First-principles data

Crystal	Space group	Case	Theory	Remark	Result	experiment
ordered Ba$_{0.2}$Sr$_{0.8}$O	No. 12	at T = 300 K	DFT-r2SCAN	-	frequency below which heat is carried (50%) 50 cm-1; frequency below which heat is carried (90%) 170 cm-1	-
ordered Ba$_{0.5}$Sr$_{0.5}$S	No. 166	hole-type charge carriers	r²SCAN+SOC	-	Seebeck coefficient at 600 K (doping 1e+18 per cm³) 702 μV/K; Seebeck coefficient at 600 K (doping 1e+19 per cm³) 504 μV/K; Seebeck coefficient at 600 K (doping 1e+20 per cm³) 314 μV/K; Seebeck coefficient at 600 K (doping 1e+21 per cm³) 160 μV/K	-
TeSe$_2$	No. 4	-	r²SCAN and r²SCAN+rVV10	-	refractive indices for light polarised (along z) 2.793; refractive indices for light polarised (along b) 3.479; refractive indices for light polarised (along a) 3.798	-
NaErO$_2$	No. 166	-	DFT-r2SCAN	without LO-TO splitting	top optical phonon 502 cm⁻¹	-
BaLa$_2$In$_2$S$_7$	No. 55	-	r²SCAN+SOC	-	undoped conductivity over relaxation time (a, 900 K) 9.4e-05 ×10¹⁸ per Ω m s; undoped conductivity over relaxation time (b, 900 K) 8.9e-05 ×10¹⁸ per Ω m s; undoped conductivity over relaxation time (c, 900 K) 0.00011 ×10¹⁸ per Ω m s	-
CdSnSb$_2$	No. 122	n-type conduction	r²SCAN+SOC	The undoped crystal's own electrons and holes change the coefficient by 10 μV/K or more up to 10¹⁸ per cm³ at 300 K, up to 10¹⁹ at 600 K and up to 10¹⁹ at 900 K, and the second set's often at heavier doping and lower temperature too. Those values hang on the gap, and on giving electrons and holes the same relaxation time. r2SCAN usually makes a gap too narrow	Seebeck coefficient at 300 K (doping 1e+18 per cm³) -91 μV/K; Seebeck coefficient at 300 K (doping 1e+19 per cm³) -81 μV/K; Seebeck coefficient at 300 K (doping 1e+20 per cm³) -82 μV/K	-
CsVI3	P63/mmc	at 300 K	r²SCAN+U+rVV10	-	frequency below which heat is carried in 100 nm grains (50%) 33 cm-1; frequency below which heat is carried in 100 nm grains (90%) 107 cm-1	-
In2O3	Pnma	-	r²SCAN+SOC	The undoped crystal's own electrons and holes change the coefficient by 10 μV/K or more up to 10¹⁸ per cm³ at 600 K and up to 10¹⁹ at 900 K, and the second set's often at heavier doping and lower temperature too. Those values, of which some even have their sign reversed, hang on the gap, and on giving electrons and holes the same relaxation time. r2SCAN usually makes a gap too narrow. HSE06 gives these bands a gap of 1.68 eV	undoped conductivity over relaxation time (a, 600 K) 0.0025 ×10¹⁸ per Ω m s; undoped conductivity over relaxation time (a, 900 K) 0.092 ×10¹⁸ per Ω m s; undoped conductivity over relaxation time (b, 600 K) 0.0022 ×10¹⁸ per Ω m s; undoped conductivity over relaxation time (b, 900 K) 0.083 ×10¹⁸ per Ω m s; undoped conductivity over relaxation time (c, 600 K) 0.0021 ×10¹⁸ per Ω m s; undoped conductivity over relaxation time (c, 900 K) 0.078 ×10¹⁸ per Ω m s	-
SrMg5Sb4	P-3m1	electrons	r²SCAN+SOC	The undoped crystal's own electrons and holes change the coefficient by 10 μV/K or more up to 10¹⁹ per cm³ at 900 K, and the second set's often at heavier doping and lower temperature too. Those values hang on the gap, and on giving electrons and holes the same relaxation time. r2SCAN usually makes a gap too narrow. HSE06 gives these bands a gap of 0.71 eV	Seebeck coefficient at 600 K (doping 1e+18 per cm³) -582 μV/K; Seebeck coefficient at 600 K (doping 1e+19 per cm³) -391 μV/K; Seebeck coefficient at 600 K (doping 1e+20 per cm³) -197 μV/K; Seebeck coefficient at 600 K (doping 1e+21 per cm³) -43 μV/K	-
Ti$_3$O$_2$	No. 167	-	DFT-r2SCAN	-	plasma energy 1.8 eV; root mean square Fermi speed 0.24 ×10⁶ m/s; coupling weighted logarithmic mean phonon energy 27 meV; coupling weighted root mean square phonon energy 34 meV; lambda times mean square phonon energy 260 meV²; phonon energy below which half of lambda lies 27 meV	-
double perovskite Ba$_2$MnMoO$_6$	-	at T = 600 K	r²SCAN+U	-	lattice thermal conductivity 2.0 W/(m K); isotopically pure lattice thermal conductivity 2.0 W/(m K); lattice thermal conductivity in 100 nm grains 1.8 W/(m K); lattice thermal diffusivity 0.69 mm²/s; isochoric heat capacity 2.84 MJ/(m³ K); heat capacity weighted anharmonic linewidth percent of frequency 7.1	-
Mg$_2$ZnN$_2$	No. 139	at T = 300 K	DFT-r2SCAN	-	lattice thermal conductivity (a) 16 W/(m K); lattice thermal conductivity (b) 16 W/(m K); lattice thermal conductivity (c) 21 W/(m K)	-
ordered Ga$_{1.75}$Al$_{0.25}$O$_3$	No. 2	-	DFT-r2SCAN	-	electron Frohlich coupling 1.30; electron polaron binding 100 meV; electron polaron mass 0.36 m_e; hole Frohlich coupling 5.15; hole polaron binding 420 meV; mean longitudinal polar phonon 75 meV	-
BaCu13	Fm-3c	-	DFT-r2SCAN	-	highest phonon frequency 255 cm-1; mean phonon frequency 155 cm-1; Debye temperature of the mean phonon frequency 298 K; widest phonon gap 13 cm-1; zero point energy 28.9 meV/atom; isochoric specific heat at 298 K 0.344 J/(g K)	Debye temperature = 307 K (cubic NaZn13 type, calorimetric, low-temperature specific heat)
cadmium sulfate	Cmcm	-	DFT-r2SCAN	-	Frohlich coupling (hole) 6.2; Frohlich coupling (electron) 3.2	-
HfIr$_3$B$_4$	No. 176	n-type conduction	r²SCAN+SOC	The undoped crystal's own electrons and holes change the coefficient by 10 μV/K or more up to 10²¹ per cm³ at 300 K, up to 10²¹ at 600 K and up to 10²¹ at 900 K, and the second set's often at heavier doping and lower temperature too. Those values, of which some even have their sign reversed, hang on the overlap, and on giving electrons and holes the same relaxation time. r2SCAN can close a real gap. HSE06 gives these bands no gap	Seebeck coefficient at 900 K (doping 1e+18 per cm³) 0 μV/K; Seebeck coefficient at 900 K (doping 1e+19 per cm³) 0 μV/K; Seebeck coefficient at 900 K (doping 1e+20 per cm³) 1 μV/K; Seebeck coefficient at 900 K (doping 1e+21 per cm³) 8 μV/K	-
DySCl	No. 14	-	DFT-HSE06	-	electronic permittivity 4.45; refractive index 2.11; birefringence 0.173; reflectance below the gap 0.127; electronic polarisability 9.40 Å³ per formula unit	-
SrMg$_2$WN$_4$	No. 31	hole-type charge carriers	r²SCAN+SOC	-	Seebeck coefficient at 300 K (doping 1e+18 per cm³) 678 μV/K; Seebeck coefficient at 300 K (doping 1e+19 per cm³) 480 μV/K; Seebeck coefficient at 300 K (doping 1e+20 per cm³) 289 μV/K; Seebeck coefficient at 300 K (doping 1e+21 per cm³) 134 μV/K	-
skutterudite Sn$_3$Ir$_2$Se$_3$	No. 148	at T = 300 K	DFT-r2SCAN	-	median free path (heat carriers) 170 nm; median speed (heat carriers) 2.4 km/s; median lifetime (heat carriers) 68 ps	-
PtSe$_4$	No. 14	-	r²SCAN+rVV10	-	mean phonon frequency (Pt) 134 cm-1; mean phonon frequency (Se) 156 cm-1	-
Zn3TeS2	Cc	-	DFT-HSE06	-	electronic permittivity 5.97; refractive index 2.44; birefringence 0.014; reflectance below the gap 0.176; electronic polarisability 19.9 Å³ per formula unit	-
Ba$_2$SrSb$_2$	No. 164	at T = 300 K	r²SCAN+rVV10	-	lattice thermal conductivity within one 100 nm grain (a) 0.80 W/(m K); lattice thermal conductivity within one 100 nm grain (b) 0.80 W/(m K); lattice thermal conductivity within one 100 nm grain (c) 0.85 W/(m K)	-
MnGe2O6	P42/mnm	at 600 K	r²SCAN+U	-	lattice thermal conductivity (a) 14 W/(m K); lattice thermal conductivity (b) 14 W/(m K); lattice thermal conductivity (c) 20 W/(m K)	-
InAl$_7$N$_8$	No. 8	-	DFT-HSE06	-	electronic permittivity 4.40; refractive index 2.10; birefringence 0.042; reflectance below the gap 0.125; electronic polarisability 22.3 Å³ per formula unit	-